Calculated properties

| formula | symmetry | method | remark | result | expt. |
|---|---|---|---|---|---|
| chalcopyrite BeSnAs2 | I-42d, no. 122 | HSE06 | - | theoretical minimum direct energy gap 1.55 eV; theoretical Eg (with SOC) 1.21 eV | - |
| ordered Cd0.5Zn0.5Te0.75Se0.25 | C2, no. 5 | HSE06+D3 | - | theoretical minimum direct energy gap 1.86 eV; theoretical Eg (with SOC) 1.62 eV; density ρ 5.88 g cm⁻³; formation energy with respect to competing phases 22 meV/atom | - |
| SrMgSiO4 | Pnma, no. 62 | HSE06 | - | theoretical minimum direct energy gap 6.19 eV | - |
| BiRuS | Pbca | HSE06 | - | theoretical minimum direct energy gap 1.14 eV; theoretical Eg (with SOC) 1.08 eV | - |
| SiC | P6_3, no. 173 | HSE06 | - | theoretical minimum direct energy gap 3.38 eV | SiC (3C, F-43m): smallest direct gap = 6.0 eV (298 K) |
| Tl2CeO3 | C2/m, no. 12 | HSE06 | - | theoretical minimum direct energy gap 2.01 eV; theoretical Eg (with SOC) 1.89 eV | - |
| La2Cu2Ti3O10 | Cmce, no. 64 | HSE06 | - | theoretical minimum direct energy gap 1.80 eV; theoretical Eg (with SOC) 1.79 eV; density ρ 5.53 g cm⁻³; formation energy with respect to competing phases 25 meV/atom | - |
| cubic SrTiO3 | - | HSE06 | - | theoretical minimum direct energy gap 3.71 eV | smallest direct gap = 3.85 eV (spectroscopic ellipsometry at room temperature) |
| Na3Bi2O6 | P2/c, no. 13 | HSE06 | - | theoretical minimum direct energy gap 1.41 eV | - |
| CuNi(CN)4 | Cmcm, no. 63 | HSE06 | - | theoretical minimum direct energy gap 3.86 eV | band gap = 2.7 eV (powder, diffuse reflectance edge) |
| MgCdSi2As4 | Pc | r2SCANh | - | theoretical minimum direct energy gap 2.05 eV; density ρ 4.33 g cm⁻³; formation energy with respect to competing phases 3 meV/atom | - |
| Ca20Si8O33(CO3)3 | P1 | HSE06 | - | theoretical minimum direct energy gap 4.22 eV | - |
| La3Dy3Cu2Si2S14 | P3 | HSE06 | 4f levels left out | theoretical minimum direct energy gap 2.84 eV; theoretical Eg (with SOC) 2.64 eV | - |
| Cr3Nb9S16 | P2_1, no. 4 | HSE06 | - | theoretical minimum direct energy gap 0.49 eV | - |
| Al3RuO6 | R3, no. 146 | HSE06 | - | theoretical minimum direct energy gap 2.31 eV; theoretical Eg (with SOC) 2.23 eV | - |
| C6H5O3N | P2_1, no. 4 | HSE06 | - | theoretical minimum direct energy gap 3.83 eV | - |
| Na2Mg2OS2 | I4/mmm, no. 139 | HSE06 | - | theoretical minimum direct energy gap 4.45 eV | - |
| La2AgPO2 | P3m1, no. 156 | r2SCAN | - | theoretical minimum direct energy gap 0.16 eV | - |
| CaTi2O5 | Pmmn, no. 59 | HSE06 | - | theoretical minimum direct energy gap 4.91 eV; density ρ 3.44 g cm⁻³; formation energy with respect to competing phases 11 meV/atom | - |
| Al4CO4 | I-4, no. 82 | HSE06 | - | theoretical minimum direct energy gap 4.95 eV | - |
| Ga2Ge2AsTe | R-3m | HSE06 | - | theoretical minimum direct energy gap 1.08 eV | - |
| LaInN2 | I-42d, no. 122 | HSE06 | - | theoretical minimum direct energy gap 2.19 eV; density ρ 6.36 g cm⁻³ | - |
| SrCa2(OH)F5 | R-3m, no. 166 | HSE06 | - | theoretical minimum direct energy gap 6.58 eV | - |
| Ba2Nb2O7 | Imma, no. 74 | HSE06 | - | theoretical minimum direct energy gap 4.01 eV | - |